Computed values

compound; symmetry; system; functional; result; measured
ScCdBa2Te4I; Cmc2_1; -; r²SCAN; E_form -1.55 eV/atom; -
Fe3VTa2Sb3; Imm2; -; HSE06; computed smallest valence-to-conduction band separation at the same k-point 1.85 eV; -
ZnCoBa4As4; P-1; -; r²SCAN; net magnetic moment μ 0.00 μB per atom; -
PbLu2Te; R-3m; no spin; r²SCAN; "rigidity modulus 36 GPa; Young's modulus of elasticity 90 GPa"; -
AlFeRh2; Fm-3m; -; r²SCAN; E_form -0.72 eV/atom; -
Ni3NaO4; Immm; -; r2SCAN+U; "maximum magnetic moment on an individual atom 1.67 μB; saturation magnetic polarisation J_s 0.16 T; Fermi-level spin polarization magnitude 100 %; magnetic energy difference ΔE = E_other − E_FM (lowest-energy other order) -65 meV per magnetic atom"; -
B2 AlIr; -; -; GGA-PBE; E_form -0.93 eV/atom; formation enthalpy -0.961 eV per atom (give or take 0.018, by direct synthesis calorimetry)
RhY3Te4; R3m; -; HSE06; computed smallest valence-to-conduction band separation at the same k-point 1.32 eV; -
MnRb2Br5; P4/mmm; -; r2SCAN+U+rVV10; computed band gap 0.00 eV; -
MnRh2Ge; I4/mmm; -; GGA-PBE; atomic volume 13.9 Å^3/atom; -
ReRbN2S; Pbcm; -; r²SCAN; atomic volume 25.7 Å^3/atom; -
Cs2ScBr5; P4/mmm; -; r2SCAN+rVV10; net magnetic moment μ 0.00 μB per atom; -